ordered Rb0.5Li0.5Br (space group #71), at 1.5 GPa | MACE-MPA-0 (machine-learned potential) | V/N 30.5 A^3/atom; vs experiment: Rb0.5Li0.5Br (Cmcm) at ambient pressure: volume 31.56 Å³/atom (diffraction)
BeZn4Se2Te3 (space group #8), at 2 GPa | r2SCAN | largest Te–ligand distance in the first coordination shell 2.619 Å | ΔV/V0 -3.223 %